Simulation summary

GGA-PBEsol gives a 2D form of BiSbSe2Te an electron affinity of 4.84 eV. Experiment gives CdS (F-43m) an electronic permittivity of 5.27 (zincblende) and a refractive index of 2.5 (hawleyite, at 589 nm). GGA-PBE predicts that zinc-blende CdS (remark: doubtful) has a direction-averaged optical dielectric constant of 6.286 and a static refractive index n(0) averaged over directions of 2.507. GGA-PBE gives Pb2BiNbO6 (Amm2) an average volume per atom of 18.3 Å³ per atom. MACE-MPA-0 (machine-learned potential) predicts that Li4Ag3InS4 (P-43m, No. 215) (remark: without LO-TO splitting) has a highest-frequency Γ mode without LO–TO splitting of 290 cm⁻¹. GFN1-xTB (tight binding) gives GeSi4C5 (R3m) (at 0.5 GPa) an average volume per atom of 12.1 Å³ per atom. DFT-LDA gives ZnMg2O3 (I4/mmm, No. 139) (under biaxial strain of +1.5% in the (001) plane) an E(ε) − E(0) of 3.931 meV per atom and an average in-plane stress (σ_xx + σ_yy)/2 (tensile > 0) of 4.329 GPa. rev-vdW-DF2 predicts that PbTiS3 (R3m) (+3% uniaxial strain along [11-20], other dimensions held) has an average nearest-neighbor distance of 2.535 Å, a shortest Pb nearest-neighbour distance of 2.640 Å and a largest Pb–ligand distance in the first coordination shell of 2.649 Å. GGA-PBEsol gives V3Ga3N8 (P-6, No. 174) (under biaxial strain of +2% in the (0001) plane) an E(ε) − E(0) of 8.248 meV per atom and an average in-plane stress (σ_xx + σ_yy)/2 (tensile > 0) of 5.292 GPa. r²SCAN gives NbTaLaYO8 (P2, No. 3) a density of 6.688 g cm⁻³, an average nearest-neighbor distance of 1.988 Å, a lattice constant a of 5.210 Å, a b lattice parameter of 5.582 Å, a c lattice constant of 5.409 Å and a β (conventional cell) of 96.32 deg. GGA-PBE gives VTi3O8 (P-4m2, No. 115) (uniaxially strained by +1.6% along [001]) a magnetization M of 0.08 μB per atom. Experiment gives unstrained NbSi2 (P6222) a shear modulus of 153.2 GPa (single crystal, resonant ultrasound spectroscopy) and a Young's modulus of 362.8 GPa (single crystal, resonant ultrasound spectroscopy). Experiment gives unstrained NbSi2 (P6422) a C11 of 380.2 GPa (single crystal, resonant ultrasound spectroscopy), a C12 of 75.9 GPa (single crystal, resonant ultrasound spectroscopy) and a C13 of 88.3 GPa (single crystal, resonant ultrasound spectroscopy). GGA-PBEsol predicts that NbSi2 (P6222, No. 180) (keeping the MoSi2 lattice) has a density of states within about 0.2 eV of the Fermi energy of 0.402 states/eV per atom, a G_VRH of 175.0 GPa, a modulus of elasticity (Hill average) of 429.4 GPa, an elastic stiffness constant C11 of 522.2 GPa, an elastic stiffness constant C12 of 139.2 GPa and an elastic stiffness constant C13 of 127.9 GPa. RPBE gives PdYC2 (Amm2, No. 38) a density of states within about 0.2 eV of the Fermi energy of 0.328 states/eV per atom and a mean Fermi velocity ⟨v_F⟩ of 3.553 10⁵ m/s. As measured, unstrained TiBaO3 (cubic perovskite, Pm-3m) has a density of 6 g/cm³. GGA-PBE gives cubic TiBaO3 (Pm-3m, No. 221) (under biaxial strain of +0.8% in the (001) plane) a density of 5.859 g cm⁻³, an average nearest-neighbor distance of 2.184 Å, a shortest O nearest-neighbour distance of 2.003 Å, a largest O–ligand distance in the first coordination shell of 2.031 Å and an out-of-plane strain ε_⊥ for the (001) orientation of -0.567 %. PBEsol+D3 gives GaIn2Se3 (C2/m, No. 12) a theoretical minimum direct energy gap of 1.000 eV. r²SCAN predicts that WHf (Pm-3m, No. 221) (under biaxial strain of +2.4% in the (110) plane) has a lowest q = 0 optical phonon frequency ν_opt (minus sign if imaginary) of 145.7 cm⁻¹. Experimentally, AuMg (CsCl type, Pm-3m) at ambient pressure has a = 3.259 Å. GGA-PBEsol predicts that B2 AuMg (Pm-3m, No. 221) (at 10 GPa) has a lattice constant a of 3.163 Å, a density of 11.61 g cm⁻³, an average nearest-neighbor distance of 2.739 Å, a shortest Au nearest-neighbour distance of 2.739 Å, a largest Au–ligand distance in the first coordination shell of 2.739 Å and a relative change in volume ΔV/V_0 of -8.344 %. HSE predicts that FeNa4O3 (Cc, No. 9) (non-spin-polarized) has a theoretical minimum direct energy gap of 2.359 eV. PET-MAD-S 1.6 (machine-learned potential) gives Al2Ga3InN6 (P3m1, No. 156) a lowest q = 0 optical phonon frequency ν_opt (minus sign if imaginary) of 68.71 cm⁻¹. r²SCAN predicts that MoTiN (I-4m2, No. 119) (under biaxial strain of -1.6% in the (001) plane) has a theoretical band gap E_g of 0.00 eV. r²SCAN gives NbSiP (P4/nmm) an incompressibility of 175 GPa. GGA-PBE gives ordered Ge1.5Si1.5N4 (C2, No. 5) (+2.4% biaxial strain in (010), no Poisson relaxation) (remark: doubtful) a directionally averaged hole effective mass (harmonic mean) of 1.429 m0. DFT-LDA gives rock-salt LiCl (Fm-3m) (-1% biaxial strain in the (001) plane) (remark: doubtful) a directionally averaged hole effective mass (harmonic mean) of 1.067 m0. rev-vdW-DF2 predicts that ordered RuCl1.5Br1.5 (Amm2, No. 38) (uniaxially strained by +3% along [100]) has a lattice constant a of 5.891 Å, a b lattice parameter of 10.72 Å, a c lattice constant of 6.206 Å, a density of 4.644 g cm⁻³, an average nearest-neighbor distance of 2.423 Å and a shortest Ru nearest-neighbour distance of 2.381 Å. GGA-PBEsol gives Sc6YN7 (C2/m, No. 12) (under biaxial strain of +2% in the (010) plane) a lattice constant a of 14.25 Å, a b lattice parameter of 3.175 Å, a c lattice constant of 8.012 Å, a density of 4.512 g cm⁻³, an average nearest-neighbor distance of 2.241 Å and a shortest Y nearest-neighbour distance of 2.351 Å. As measured, AlN (F-43m) has a band gap of 5.34 eV (zinc blende, indirect). optB88-vdW gives zinc-blende AlN a theoretical band gap E_g of 3.55 eV. Measurements on unstrained WSi2 (I4/mmm) find a volume of 13.48 Å³/atom (diffraction). GGA-PBEsol gives hexagonal WSi2 (P6222, No. 180) (under biaxial strain of +1% in the (11-20) plane) an average volume per atom of 13.5 Å³ per atom. Tersoff (force field) predicts that hexagonal-diamond Ge (P63/mmc, No. 194) (uniaxially strained by -2.25% along [11-20], zero transverse strain) has a lowest q = 0 optical phonon frequency ν_opt (minus sign if imaginary) of 112.0 cm⁻¹. DFT-LDA predicts that ordered Sn0.25Si0.75C (P-43m, No. 215) (uniaxially strained by -3.6% along [111]) has a lowest q = 0 optical phonon frequency ν_opt (minus sign if imaginary) of 222.0 cm⁻¹, a direction-averaged optical dielectric constant of 7.859 and a static refractive index n(0) averaged over directions of 2.804. GGA-PBEsol gives Al2Ga2AsSb3 (R3m, No. 160) an incompressibility of 56 GPa. GGA-PBEsol gives ordered Ga0.5Al0.5N (P3m1, No. 156) (under biaxial strain of +1.5% in the (0001) plane) a directionally averaged hole effective mass (harmonic mean) of 0.584 m0, an E(ε) − E(0) of 6.460 meV per atom and an average in-plane stress (σ_xx + σ_yy)/2 (tensile > 0) of 6.298 GPa. PET-MAD-S 1.6 (machine-learned potential) gives Mg3Zn3S5Se (P3m1) an average volume per atom of 21.6 Å³ per atom. GGA-PBEsol gives Ni3CoGe2Si2 (Pm, No. 6) (under biaxial strain of +3% in the (001) plane) an average volume per atom of 12.7 Å³ per atom.